Computed values

barium metaniobate in Pbam | PBEsol | atomic volume: 14 Å³ per atom [observed: BaNb2O6 (P21/c): volume = 13.86 Å³/atom (diffraction)]
V2In in I4/mmm | PBEsol | atomic volume: 16 Å³ per atom
AuCuF₆ in R3̄, +1.5% shear strain between [0001] and [11-20] | LDA (remark: doubtful: it relaxed to a cell whose proportions differ from the given one's by over 8%) | E(ε) − E(0): 0.289 meV per atom | shear stress: 0.517 GPa
Sc₂NbVO₇ in Cm | r²SCAN | theoretical electronic band gap: 1.2 eV